First-principles data

Within GW (G₀W₀@HSE06), ordered Mg0.25Zn0.75Se0.25Te0.75 (#160) is found to have a theoretical lowest direct bandgap of 2.803 eV.
Within r2SCAN meta-GGA, SrLa2Se2F4 (I4/mmm) (on the lattice of SrLa2S2F4) (remark: without LO-TO splitting) is found to have an ω_max(Γ) of 399 cm-1.
Within DFT (PBEsol), ordered PbSe0.6Te0.4 (#12) is found to have a theoretical band-gap energy of 0.35 eV.
zinc-blende CuBr (at 1 gigapascals) was studied in DFT (PBEsol), where its bulk modulus K equals 60 GPa. Experiment gives CuBr (F-43m) a bulk modulus of 36.6 GPa (powder, high-pressure neutron diffraction).
Within r2SCAN meta-GGA, Hf3V2In (#65) is found to have a volume per atom of 19.7 Å3/atom.
Zn2HfO4 (#74) was studied in DFT (PBEsol) (remark: doubtful: two programs disagree under PBEsol), where its isotropic average of the lattice thermal conductivity tensor at 300 K equals 5.775 W/(m·K) and its average κL at 300 K (isotopically pure) equals 5.816 W/(m·K).
Within PBEsol+U, ordered CsCd0.5Zn0.5F3 (#225) is found to have a lowest zone-center optical phonon frequency (negative if imaginary) of 79.07 cm-1.
Within HSE06 hybrid DFT, NbSi (Pm-3m) is found to have a theoretical band-gap energy of 0.00 eV.
Ca2H2O2ClBr (#156) was studied in SevenNet-0 (machine-learned potential), where its Hill-averaged shear modulus GH equals 15.97 GPa, its modulus of elasticity (Hill average) equals 41.90 GPa, its elastic stiffness constant C11 equals 71.33 GPa, its elastic stiffness constant C12 equals 29.09 GPa, its elastic stiffness constant C13 equals 25.82 GPa and its elastic stiffness constant C33 equals 42.85 GPa.
Within r2SCAN meta-GGA, TiIrAs (#189) is found to have a near-Fermi-level density of states (DOS, window half-width ≈ 0.2 eV) of 0.716 states/eV per atom.
Within MACE-MPA-0+D3(BJ) (machine-learned potential), AgAlO2 (#122) is found to have a volume per atom of 12.8 Å3/atom. Experiment gives AgAlO2 (P63/mmc) a volume of 11.09 Å³/atom (diffraction).
MgZnHgO3 (#10) (uniaxial strain ∥ [001]: +1%) was studied in r2SCAN meta-GGA, where its ΔE vs. the undeformed cell equals 0.112 meV per atom and its uniaxial normal stress (compression negative) equals 0.460 GPa.
Within DFT (PBEsol), FeCo4Mn (P6/mmm) (-2.4% uniaxial strain along [0001]) (remark: doubtful) is found to have a lowest zone-center optical phonon frequency (negative if imaginary) of 88.98 cm-1.
Within HSE06 hybrid DFT, CsAgHfF6 (P312) is found to have an a-axis lattice constant of 6.216 Å, a density of 4.326 g/cm³, an average nearest-neighbor distance ⟨dNN⟩ of 2.181 Å, a d_min(Ag–first shell) of 2.508 Å and a maximum first-shell Ag–neighbour separation r_max of 2.508 Å.
SrO2 (#33) was studied in mBJ, where its theoretical band-gap energy equals 5.56 eV.
Li2Na2STe (P4mm) was studied in AM05, where its theoretical lowest direct bandgap equals 1.544 eV.